Simulation summary

Within PBEsol, AlIn₂P₂As [I-4m2, tetragonal] is found to have a m_h* (harmonic average over directions) of 0.158 m_0, a G_VRH of 33.46 GPa, an isotropic Young's modulus in the Voigt–Reuss–Hill (VRH) scheme of 86.41 GPa, an elastic stiffness coefficient c11 of 122.5 GPa and an elastic stiffness coefficient c12 of 32.38 GPa. ordered Mg₀.₇₅Zn₀.₂₅S [Pm-3m, cubic] (-1.5% biaxial strain parallel to (001)) was studied in PET-OMAD-S+D3(BJ) (machine-learned potential) (remark: without LO-TO splitting), where its highest Γ-point phonon frequency equals 367 1/cm. Hf₂W₂AlC₃ [P-3m1, trigonal] (+1.5% biaxial strain parallel to (0001)) was studied in r2SCAN, where its density of states within about 0.4 eV of the Fermi energy equals 0.303 states/eV per atom, its elastic strain energy equals 8.579 meV per atom and its direction-averaged in-plane stress σ_ip (positive for tension) equals 6.640 GPa. Within PBEsol, HfO₂ [Pnma, orthorhombic] (with the lattice vectors of TiO₂) is found to have an average electron effective mass of 0.54 m_0. Within PBEsol, TaVO₅ [Pmn2₁, orthorhombic] is found to have an enthalpy of formation of -2.60 eV atom⁻¹. Within MACE-MPA-0 (machine-learned potential), IrPtCu6 [P-6m2] is found to have an enthalpy of formation of 0.01 eV atom⁻¹. BiSbO₄ [Cmmm, orthorhombic] was studied in mBJ, where its theoretical VBM–CBM gap equals 1.92 eV. HfMoSi [Pnma, orthorhombic] was studied in LAK, where its density of states within about 0.4 eV of the Fermi energy equals 0.374 states/eV per atom. Within WC, Nb₂CN [Pmmm, orthorhombic] (+2.25% uniaxial deformation along [010]) is found to have a theoretical VBM–CBM gap of 0.00 eV. Within vdW-DF, Ti₂W₂RuCu₃ [I4mm, tetragonal] is found to have an average volume per atom of 15.1 A^3/atom. Within PBE, Hf4WN5 [I4/mmm] is found to have a mass density of 14.12 g cm⁻³, an avg. NN distance r_NN of 2.222 Å, an a-axis lattice constant of 3.176 Å, a c of 22.57 Å and an average nearest-neighbor distance at the 6-coordinate W site of 2.253 Å. Within PBE+U, hexagonal ZnSe is found to have an average volume per atom of 23.6 A^3/atom. Experimentally, ZnSe (P63mc) has a volume of 22.39 Å³/atom (diffraction).